Simulation summary

Mg₃HgF₈ (Pmmm) by DFT (PBEsol) (remark: without LO-TO splitting) => maximum zone-center phonon frequency (no LO-TO splitting) 589 1/cm
Cs₂Cd₃As₂Se (P6/mmm) by PET-OMat-S+D3(BJ) (machine-learned potential) (remark: without LO-TO splitting) => maximum zone-center phonon frequency (no LO-TO splitting) 256 1/cm
IrNiCu (P3m1) by MACE-MPA-0 (machine-learned potential) (remark: without LO-TO splitting) => maximum zone-center phonon frequency (no LO-TO splitting) 239 1/cm
perovskite-type LaRh₃B by DFT (r2SCAN) (remark: without LO-TO splitting) => maximum zone-center phonon frequency (no LO-TO splitting) 451 1/cm
Cu2CdHfO4 (C2/m) by MACE-MPA-0 (machine-learned potential) (remark: without LO-TO splitting) => maximum zone-center phonon frequency (no LO-TO splitting) 701 1/cm
WTeO₆ (P4/mmm) by DFT (PBEsol) (remark: without LO-TO splitting) => maximum zone-center phonon frequency (no LO-TO splitting) 995 1/cm
HfO₂ (P4₂/nmc), -1% biaxial strain in the (001) plane by PET-OMAD-S (machine-learned potential) (remark: without LO-TO splitting) => maximum zone-center phonon frequency (no LO-TO splitting) 676 1/cm [lab value: unstrained HfO2 (P21/c): highest zone-centre phonon 773 cm⁻¹ (Raman scattering)]
Al₂NP (R3m), +1% uniaxial strain along [1-100], other dimensions held by DFT (LDA) (remark: without LO-TO splitting) => maximum zone-center phonon frequency (no LO-TO splitting) 647 1/cm
Pt₄SiGe (P6̄m2) by MACE-MPA-0 (machine-learned potential) (remark: without LO-TO splitting) => maximum zone-center phonon frequency (no LO-TO splitting) 252 1/cm
rock-salt LaSe (Fm-3m) by DFT (PBE) (remark: without LO-TO splitting) => maximum zone-center phonon frequency (no LO-TO splitting) 177 1/cm
AgCuCl₂ (P3m1), at 4 GPa by PET-OMAD-S (machine-learned potential) (remark: without LO-TO splitting) => maximum zone-center phonon frequency (no LO-TO splitting) 327 1/cm
Mg₃InAlO₆ (R3m) by SevenNet-l3i5 (machine-learned potential) (remark: without LO-TO splitting) => maximum zone-center phonon frequency (no LO-TO splitting) 691 1/cm
Li2TaNbO6 (R-3) by DFT (PBE) (remark: without LO-TO splitting) => maximum zone-center phonon frequency (no LO-TO splitting) 873 1/cm
NiAgCu₂ (P2/m) by EAM (force field) (remark: without LO-TO splitting) => maximum zone-center phonon frequency (no LO-TO splitting) 252 1/cm
CaCdSSe (Pmm2) by revPBE (remark: without LO-TO splitting) => maximum zone-center phonon frequency (no LO-TO splitting) 265 1/cm
Ba₂HfZrO₆ (P4/mmm), at 1.5 GPa by DFT (PBEsol) (remark: without LO-TO splitting) => maximum zone-center phonon frequency (no LO-TO splitting) 745 1/cm